DFT results

## B4P3As (P3m1), +2.4% shear strain between [11-20] and [1-100]
PBEsol+D3(BJ) results
calculated energy band gap: 0.63 eV

## Ca<sub>2</sub>MnI<sub>6</sub> (R-3, No. 148)
DFT (LDA) results
remark: doubtful
electron effective mass: 2.62 m_0

## Sr<sub>3</sub>Ag<sub>2</sub>Zn<sub>2</sub>Sb<sub>4</sub> (P-3m1, No. 164), under +4.5% shear between [1-100] and [0001]
BLYP results
electronic DOS in a window of about ±0.4 eV centered on the Fermi energy: 0.072 states/eV per atom

## PtCo<sub>5</sub>Al<sub>6</sub> (Cmmm, No. 65), P = 2 GPa
EAM (force field) results
V/N: 13.1 Å^3/atom

## MgHfPtZn (F-43m, No. 216)
DFT-r2SCAN results
calculated energy band gap: 0.00 eV

## Ti<sub>6</sub>Al<sub>3</sub>C<sub>2</sub>N (P6<sub>3</sub>22, No. 182), -0.75% isotropic strain within the (0001) plane
DFT-r2SCAN results
V/N: 13.5 Å^3/atom

## hexaiodobenzene (C<sub>6</sub>I<sub>6</sub>), -1.5% isotropic strain within the (001) plane
r²SCAN+D3(BJ) results
V/N: 24.9 Å^3/atom
experiment: unstrained C6I6 (P21/c): volume = 25.07 Å³/atom (100 K, diffraction)

## CaPb<sub>3</sub>Ge<sub>2</sub>O<sub>8</sub> (C2, No. 5), +1% axial strain in the [010] direction
DFT-HSE06 results
longest center-to-vertex distance in the Ca coordination polyhedron: 2.528 angstrom
mean ε<sub>trans</sub>: -0.128 %